Simulation summary

compound  space group  case  theory  remark  highest Γ-point phonon frequency [1/cm]  measured
VNi  Pm-3m, cubic  -  PET-OMat-S (machine-learned potential)  without LO-TO splitting  179  -
ScCuTe2  R-3m, rhombohedral  -  HSE06  without LO-TO splitting  236  -
Cd6Cu  R-3, rhombohedral  -  PBEsol  doubtful: it relaxed to a cell whose proportions differ from the given one's by over 8%; without LO-TO splitting  147  -
Co8NiAg  P3m1, trigonal  -  SevenNet-0 (machine-learned potential)  without LO-TO splitting  290  -
HfZrIr2Co2Pb2  P-4m2  -  MACE-MPA-0 (machine-learned potential)  without LO-TO splitting  183  -
ScTiNi2  P4/mmm, tetragonal  -  PET-OMat-S (machine-learned potential)  without LO-TO splitting  260  -
CaCo7O12  Im-3  -  PET-OMat-S (machine-learned potential)  not the ground state; without LO-TO splitting  658  -
Mg3CdZn2Te6  Cm, monoclinic  -  PET-MAD-S 1.6 (machine-learned potential)  without LO-TO splitting  275  -
BaMgCu2P2  P-3m1, trigonal  -  SevenNet-0 (machine-learned potential)  without LO-TO splitting  229  -
Zr3Mo13  Amm2, orthorhombic  -  PBEsol  without LO-TO splitting  277  -
Ba2SnSTe2Se  Immm, orthorhombic  -  PET-MAD-S 1.6 (machine-learned potential)  without LO-TO splitting  262  -
Ti3TaCo4  P4/mmm, tetragonal  -  SevenNet-l3i5 (machine-learned potential)  without LO-TO splitting  181  -
CClN  Pmmn, orthorhombic  under 1.5 GPa pressure  r²SCAN+D3(BJ)  without LO-TO splitting  2272  CClN (Pmmn) at ambient pressure: highest zone-centre phonon 2210 cm⁻¹ (polycrystal, 78 K, Raman)
MoNi3  Pmmm, orthorhombic  -  PBEsol  without LO-TO splitting  272  -
HfTa5C3Ge3  P3m1, trigonal  -  MACE-MPA-0 (machine-learned potential)  without LO-TO splitting  602  -
CaAgBi  P4/nmm, tetragonal  -  PBEsol  without LO-TO splitting  168  -
mercury tungstate (HgWO4)  I41/a, tetragonal  -  MACE-MPA-0 (machine-learned potential)  without LO-TO splitting  859  HgWO4 (C2/c): highest zone-centre phonon 924 cm⁻¹ (powder, Raman scattering at ambient pressure)
Ni4In3Sn3  P3m1, trigonal  -  PET-OMat-S (machine-learned potential)  without LO-TO splitting  214  -
LaAu5  F-43m, cubic  -  vdW-DF-C09  without LO-TO splitting  253  -
C13H12N2O2  P-1, triclinic  -  PET-OMat-S+D3(BJ) (machine-learned potential)  without LO-TO splitting  3131  -
LuAuTe2  R-3m, rhombohedral  -  PBEsol  without LO-TO splitting  128  -
BaTa4O6  P4/mmm, tetragonal  -  PBEsol  without LO-TO splitting  595  -
C6H5N3OS  P21  at 2 GPa  r²SCAN+D3(BJ)  without LO-TO splitting  3218  -
ScPt6Zn  P4/mmm, tetragonal  -  SevenNet-l3i5 (machine-learned potential)  without LO-TO splitting  237  -